CHGNet 0.3.0 (machine-learned potential) predicts that orthorhombic HfTi$_2$VO$_8$ (space group #47) (-1% [001] uniaxial strain) has an E$_{strain}$ of 1.157 meV/atom and a tension-positive uniaxial stress of -3.409 GPa.

PBEsol gives tetragonal Pb$_2$ZrTiO$_6$ (PZT 50/50) (space group #99) ((110) biaxial strain, ε = -1.2%) an atomic volume of 13.2 Å^3/atom.

PET-OMAD-S (machine-learned potential) predicts that monoclinic LaYLu$_2$O$_6$ (space group #6) (-2% [100] uniaxial strain) has an atomic volume of 13.8 Å^3/atom.

PBE gives a sheet of GeSSe (using the SnSSe cell parameters) a m$_e$* of 0.34 m₀.

r2SCAN predicts that CaV2P4O14 (space group P-1) has a net magnetic moment μ of 0.19 μB/atom.

TPSS gives trigonal WSiC$_2$ (space group #156) a DOS within ~0.2 eV of E$_F$ of 0.287 states/eV per atom and an average Fermi velocity of 4.475 10⁵ m/s.

PBEsol predicts that monoclinic Ge$_3$Si (space group #12) has an a-axis lattice constant of 7.944 angstrom, a unit cell dimension b of 7.949 angstrom, a unit cell dimension c of 6.878 angstrom, a volumetric mass density of 4.604 g/cm3, a mean nearest-neighbor separation of 2.399 angstrom and a conventional unit cell angle β of 125.2 degrees.

PBEsol predicts that monoclinic Mg$_6$O$_5$S (space group #10) (under uniaxial strain of -2.25% in the [010] direction, other dimensions fixed) has an E$_{strain}$ of 5.201 meV/atom and a tension-positive uniaxial stress of -6.789 GPa.

PBEsol gives 4H-silicon carbide (space group #186) (-2% [11-20] uniaxial strain) an E$_{strain}$ of 6.674 meV/atom and a tension-positive uniaxial stress of -9.770 GPa.

PBE predicts that orthorhombic MgSiN2 (space group Pna21) (+1.6% biaxial strain in the (001) plane) has an a-axis lattice constant of 5.394 angstrom, a unit cell dimension b of 6.599 angstrom, a unit cell dimension c of 4.982 angstrom, a volumetric mass density of 3.012 g/cm3, a mean nearest-neighbor separation of 1.847 angstrom and a minimum first-shell distance around Mg of 2.097 angstrom. When MgSiN2 (Pna21) is measured, a = 5.272, b = 6.473, c = 4.986 Å (300 K, time-of-flight neutron powder diffraction, on the paper's own axes). When unstrained MgSiN2 (Pna21) is measured, the density is 3.12 g/cm³ (X-ray density, X-ray powder diffraction).

GFN1-xTB (tight binding) gives rhombohedral HfSi$_5$N$_8$ (space group #166) (using the GeSi$_5$N$_8$ cell parameters) a calculated VBM–CBM gap of 1.55 eV.

r2SCAN gives trigonal K$_2$AgI$_3$ (space group #164) an a-axis lattice constant of 4.717 angstrom, a unit cell dimension c of 11.91 angstrom, a volumetric mass density of 4.103 g/cm3 and a mean nearest-neighbor separation of 3.319 angstrom.

PBE gives cubic Si$_4$Ge$_3$C (space group #215) (-0.5% [111] uniaxial strain) a N(E$_F$) of 0.060 states/eV per atom, an E$_{strain}$ of 0.272 meV/atom and a tension-positive uniaxial stress of -0.903 GPa.

PBE gives tetragonal La$_2$ScAlO$_6$ (space group #87) ((001) biaxial strain, ε = +2%) (remark: doubtful) a harmonic average of the effective mass of holes over crystal directions of 3.293 m₀.

PET-OMat-S (machine-learned potential) gives PdPt2 (space group Immm) an enthalpy of formation of -0.03 eV per atom.

PBE gives monoclinic ScGa$_2$BP$_4$ (space group #6) (P = 4 GPa) a largest P–ligand distance in the first coordination shell of 2.475 angstrom and a ΔV/V$_0$ of -4.867 %.

SevenNet-l3i5 (machine-learned potential) predicts that monoclinic Ca$_2$TiTeO$_6$ (space group #12) has an atomic volume of 12.8 Å^3/atom.

r2SCAN gives orthorhombic In$_2$GaAs$_3$ (space group #44) a lowest q = 0 optical phonon frequency ν$_{opt}$ (minus sign if imaginary) of 55.67 cm^-1.

LDA predicts that orthorhombic CoPtPdRu (space group #47) has a net magnetic moment μ of 0.61 μB/atom.

PBEsol gives EuGaO3 (space group C2/m) a DOS within ~0.2 eV of E$_F$ of 0.881 states/eV per atom, a spin polarization near E$_F$ of 100 % and a largest local magnetic moment (spin contribution) of 5.962 μ_B.

LAK gives ε-Ag3Sn (space group Pmmn) (remark: doubtful: the k-mesh, or the interpolation on it, may be too coarse) a DOS within ~0.2 eV of E$_F$ of 0.234 states/eV per atom.

PBEsol gives cubic CaSO$_4$ (calcium sulphate) (space group #216) (P = 2 GPa) (remark: doubtful) a harmonic average of the effective mass of holes over crystal directions of 3.613 m₀.

r2SCAN predicts that a sheet of ZrTe$_2$ (zirconium ditelluride) (biaxial in-plane strain ε = +6%) has an ionization energy of 5.34 eV.

CHGNet 0.3.0 (machine-learned potential) gives monoclinic Fe$_3$Se$_4$ (triiron tetraselenide) (space group #12) an atomic volume of 16.6 Å^3/atom. Experiment gives Fe3Se4 (C2/m) a volume of 17.70 Å³/atom (diffraction).